Calculations on intermetallic NbCu3Al [Cmcm] (+0.75% uniaxial strain along [001]) with PET-OMAD-S (machine-learned potential) yield a volume of 13.3 Å3/atom.
With GGA-PBEsol, we obtain for PdTe5 [C2/m] a volume of 27.5 Å3/atom.
Calculations on intermetallic Y8CoAg2 [C2/m] with MACE-MPA-0 (machine-learned potential) yield a volume of 26.7 Å3/atom.
Calculations on CrCo2 [Cmcm] with MEAM (force field) yield a volume of 11.2 Å3/atom.
Calculations on intermetallic CoAgCu3 [R3m] (-3% biaxial strain in the (0001) plane) with BEEF-vdW yield a volume of 12.9 Å3/atom.
With r²SCAN, we obtain for BaLaTi2O6 (barium lanthanum titanium oxide) [P4/mmm] (at 10 GPa) a volume of 11.9 Å3/atom.
With WC, we obtain for rock-salt ZnTe [Fm-3m] a volume of 23.2 Å3/atom. Experimentally, ZnTe (F-43m) has a volume of 28.08 Å³/atom (diffraction).
Calculations on Cd2Sn2AsSb3 [C2] with PET-OMAD-S (machine-learned potential) yield a volume of 32.5 Å3/atom.
Calculations on intermetallic Zr5CdPb3 [P63/mcm] (-1% biaxial strain in the (0001) plane) with MACE-MPA-0 (machine-learned potential) yield a volume of 22.8 Å3/atom.
Calculations on intermetallic LiScPdNi [F-43m] with r²SCAN yield a volume of 14.7 Å3/atom.
With optPBE-vdW, we obtain for TiMo3S7Te [Pm] a volume of 20.0 Å3/atom.
With MACE-MPA-0 (machine-learned potential), we obtain for intermetallic NbRuIr2 [P4/mmm] a volume of 15.2 Å3/atom.
With GGA-PBEsol, we obtain for RuRh [P-3m1] (+1% uniaxial strain along [11-20]) a volume of 13.5 Å3/atom.
With r²SCAN, we obtain for YGaN2 [P-3m1] a volume of 12.0 Å3/atom.
With HSE, we obtain for B3 BeS (-0.75% biaxial strain in the (111) plane) a volume of 14.1 Å3/atom.
With PET-MAD-S 1.6+D3(BJ) (machine-learned potential), we obtain for PoAsBr [P3m1] a volume of 29.2 Å3/atom.
With r²SCAN, we obtain for intermetallic Zr3Ir2Cu [Cmmm] (-1.5% uniaxial strain along [001]) a volume of 17.6 Å3/atom.
With GGA-PBEsol, we obtain for CdNa2SiSe4 [I-42m] a volume of 27.7 Å3/atom.
With MACE-MPA-0 (machine-learned potential), we obtain for Mn3Fe3Ga2 [Pmmm] a volume of 12.6 Å3/atom.
With GGA-PBEsol, we obtain for AgNiS2 [P63/mmc] (+2.25% biaxial strain in the (0001) plane) a volume of 17.5 Å3/atom.
Calculations on PbMgS2 (lead magnesium sulfide) [P3m1] (at 4 GPa) with GGA-PBEsol yield a volume of 25.4 Å3/atom.
With MACE-MPA-0 (machine-learned potential), we obtain for intermetallic Co2FeAl4 [I4mm] a volume of 13.1 Å3/atom.
With GGA-PBEsol, we obtain for intermetallic ZrMnRh2 [P4/mmm] a volume of 15.2 Å3/atom.
Calculations on InBPSb [P-4m2] with GGA-PBEsol yield a volume of 20.5 Å3/atom.